InAlO3 (space group Cm) / SevenNet-0 (machine-learned potential) / bulk modulus B$_{0}$ 96 GPa
hexagonal Co-Cu compound CoCu (space group P$\bar{6}$m2, No. 187), (11$\bar{2}$0) face, 8.6 Å thick / DFT-PBEsol / WF 4.55 eV
rhombohedral ScInAl$_{2}$O$_{6}$ (scandium indium aluminum oxide) (space group R3, No. 146) / DFT (LDA) / mixing enthalpy with respect to R3c InAlO$_{3}$ and R3c ScAlO$_{3}$ 5.081 meV atom⁻¹
tetragonal argentic oxide (space group P4$_{2}$/mmc, No. 131) / SCAN / N(E) within ~0.4 eV of E$_{F}$ 0.478 states/eV per atom
tetragonal AISe (space group P4/nmm, No. 129) / PET-MAD-S 1.6 (machine-learned potential) / formation enthalpy -0.40 eV per atom; vs experimental value: AgInSe2 (I-42d): formation enthalpy = -241.8 kJ/mol
tetragonal Mn-Ni-Al compound MnNi$_{3}$Al$_{2}$ (space group P4/mmm, No. 123), Ga$_\text{Ni}$ defect (next to 8 Al), 1 of 12 replaced / SevenNet-0 (machine-learned potential) / energy of substitution 1.53 eV
ZnCl2 (space group Pna21), (100) surface, 12.8 Å film / DFT-PBEsol / surface energy per unit area 0.30 J/m^2
cubic Lu$_{2}$CdSe$_{4}$ (lutetium cadmium selenide) (space group Fd$\bar{3}$m, No. 227), neutral V$_\text{Lu}$ defect, 28-site supercell / DFT-PBE / computed widest DOS gap near the Fermi level E$_{F}$ 0.720 eV / computed E$_{gap}$ (HOMO-LUMO) 0.000 eV
hexagonal tungsten mononitride (space group P6$_{3}$mc, No. 186), (10$\bar{1}$0) face, 5.1 Å thick / DFT-PBE / surface energy per unit area 1.03 J/m^2
cubic Li-Pd compound LiPd$_{7}$ (space group Fm$\bar{3}$m, No. 225), Ga$_\text{Li}$ defect, 1 of 4 replaced / DFT-PBEsol (remark: doubtful) / energy of substitution -0.71 eV
monoclinic ordered MoSe$_{0.5}$Te$_{1.5}$ (space group Pm, No. 6), atomically thin sheet, layer count 2 / DFT-PBEsol (remark: doubtful) / WF 4.90 eV
NaAuPb (space group Fmmm) / DFT-PBEsol / formation enthalpy -0.20 eV per atom
KHg2 (space group Imma), (110) surface, 9.0 Å film / revPBE / WF 1.23 eV
rhombohedral Mg-Ag compound MgAg (space group R$\bar{3}$m, No. 166) / DFT-PBE / cell parameter a 4.710 Å / length of lattice vector c 5.781 Å / crystallographic density D$_{x}$ 5.928 g/cm^3 / average distance from each atom to its closest neighbor 2.885 Å / average distance between Mg and its 8 nearest neighbours 2.886 Å; vs experimental value: MgAg (beta', Pm-3m): density = 6.111 g/cm³ (single crystal, 77 K)
Li (space group Im-3m), neutral Li vacancy, 54-atom cell, from the pure elements / SevenNet-l3i5 (machine-learned potential) / E$_{form}$ 0.37 eV; vs experimental value: Li (Im-3m): vacancy formation energy = 0.48 eV (high end of differing experimental values)
Al3Ga3PN5 (space group P1) / DFT (LDA) / computed bandgap energy 1.71 eV
orthorhombic ordered WGe$_{0.5}$Si$_{1.5}$ (space group Imma, No. 74) / DFT-PBE / cell parameter a 4.608 Å / lattice parameter b 9.229 Å / length of lattice vector c 7.967 Å / crystallographic density D$_{x}$ 10.29 g/cm^3 / average distance from each atom to its closest neighbor 2.616 Å / minimum interatomic distance 2.602 Å
cubic Mn-W compound MnW (space group Pm$\bar{3}$m, No. 221) / SCAN / computed bandgap energy 0.00 eV
ZrTa4C5 (space group Immm), (010) surface, 6.8 Å film / DFT-PBE / WF 3.40 eV; vs experimental value: Ta0.8Zr0.2C (alloy): work function = 4.01 eV (polycrystal, 1800 K, effective work function for A = 120 A/cm2/K2, vacuum hot-pressed, thermionic emission)
orthorhombic CdB$_{4}$Sn (space group Pmmm, No. 47), neutral Sn$_\text{Cd}$ defect, 24-site supercell / DFT-PBEsol / N(E) within ~0.4 eV of E$_{F}$ 0.271 states/eV per atom
monoclinic BiSbS$_{3}$ (space group C2/m, No. 12), atomically thin sheet, 1-layer-thick film / HSEsol / computed bandgap energy 1.87 eV
ε-tantalum(III) nitride (space group P$\bar{6}$2m, No. 189), (10$\bar{1}$0) face, 7.5 Å thick / MACE-MPA-0 (machine-learned potential) / surface energy per unit area 1.80 J/m^2
alpha-elemental bismuth, (10$\bar{1}$1) face, 15.1 Å thick / DFT-PBE / surface energy per unit area 0.30 J/m^2; vs experimental value: Bi (phase not stated): mean surface energy = 0.55 J/m² (523 K)
trigonal ordered GaTe$_{0.5}$Se$_{0.5}$ (space group P3m1, No. 156), atomically thin sheet, 1-layer-thick film / PBE+D3(BJ) / computed bandgap energy 1.25 eV; vs experimental value: GaTe0.5Se0.5 (alloy, monoclinic, C2/m): band gap = 1.8 eV (nanostructure, photoluminescence)